Simulation summary

hexagonal Al4SiC4, under uniaxial strain of +1.5% in the [11-20] direction by DFT-PBEsol => volume 11.3 Å³/atom; vs experimental value: unstrained Al4SiC4 (P63mc): volume = 11.20 Å³/atom (298 K, diffraction)
La4Al4SeS (C2/m) by HISS => polycrystalline P-wave velocity 5.293 km s⁻¹, polycrystalline transverse sound velocity 3.211 km s⁻¹, ΘD (elastic) 356.1 K
Zr-Zn-Pb compound ZrZnPb2 (P4/mmm), 1.5 GPa by HSE12s+SOC => calculated band gap 0.00 eV
In2AlNSb2 (P3m1), 6 GPa by DFT (r2SCAN) => ΔV/V0 -8.462 %
cesium gold iodide Cs3Au2I (Immm) by MACE-MPA-0+D3(BJ) (machine-learned potential) => formation energy from the elements -0.73 eV/atom
CsAu3Te2 (P-3m1) by DFT (r2SCAN) (remark: doubtful: it relaxed to a cell whose proportions differ from the given one's by over 8%) => average electron effective mass 0.31 m0
W-Ru-Al compound WRu4Al3 (I4/mmm), under uniaxial strain of -0.75% in the [100] direction by MACE-MPA-0 (machine-learned potential) => volume 13.9 Å³/atom
aluminum nitride, (11-20) biaxial strain, ε = -2.25% by DFT (r2SCAN) => strain perpendicular to the (11-20) plane 1.547 %
Pt-Ag-In compound Pt2AgIn (P4/mmm) by hybrid DFT (HSE06) => volume 16.7 Å³/atom
Sr2Au2ZnSi5 (Amm2), +1% uniaxial strain along [100] by LDA (VWN) => calculated band gap 0.00 eV
indium aluminum gallium antimonide In3Al2GaSb6 (P31m), (0001) biaxial strain, ε = -0.75% by hybrid DFT (HSE06) => calculated smallest valence-to-conduction band gap at the same k-point 0.814 eV, strain energy Es 1.261 meV/atom, average in-plane stress (tensile positive) -0.850 GPa
CoSi (Immm), +3.38% shear strain between [010] and [001] by r2SCAN+rVV10 => N(E) within ~0.2 eV of EF 0.519 states/eV per atom, Fermi velocity averaged over the Fermi surface 3.052 10⁵ m/s, strain energy Es 5.952 meV/atom, shear stress component 4.952 GPa
Rh5InAl4 (P4/mmm) by DFT-PBEsol => bulk elastic modulus 201 GPa
strontium ruthenium rhodium silicide SrRuRhSi2 (I-4m2) by MS2 => volume 17.7 Å³/atom
La-Au-Zn compound LaAu2Zn2 (I4/mmm), under uniaxial strain of +1.5% in the [001] direction by DFT-PBEsol => volume 20.3 Å³/atom
WZrSiGe (Pmm2) by PET-OMAD-S (machine-learned potential) => bulk elastic modulus 158 GPa
GaGeTe (C2/m), +2.25% uniaxial strain along [100] by r2SCAN+rVV10 => lowest zone-center optical phonon frequency (negative if imaginary) 40.95 cm^-1
indium cadmium bismuth chloride InCdBiCl6 (P312) by hybrid DFT (HSE06) => bulk elastic modulus 15 GPa
indium lutetium aluminum sulfide In2LuAlS6 (R3) by hybrid DFT (HSE06) => calculated band gap 2.51 eV
ZrPt2In (Pmmm) by HISS => volume 18.4 Å³/atom
silicon phosphide (P-3m1) by HSE12 => calculated smallest valence-to-conduction band gap at the same k-point 2.926 eV; vs experimental value: SiP (Cmc21): band gap = 1.71 eV
KLa2NbO6 (C2/m), -1% biaxial strain in the (001) plane by DFT (r2SCAN) => strain energy Es 2.026 meV/atom, average in-plane stress (tensile positive) -2.092 GPa
L12 FePt3, +3% strain along the [110] axis, no transverse cell relaxation by PBEsol+DMFT (remark: not the ground state) => calculated band gap 0.00 eV
Mn2SnO4 (Cmmm) by AM05 => calculated smallest valence-to-conduction band gap at the same k-point 1.031 eV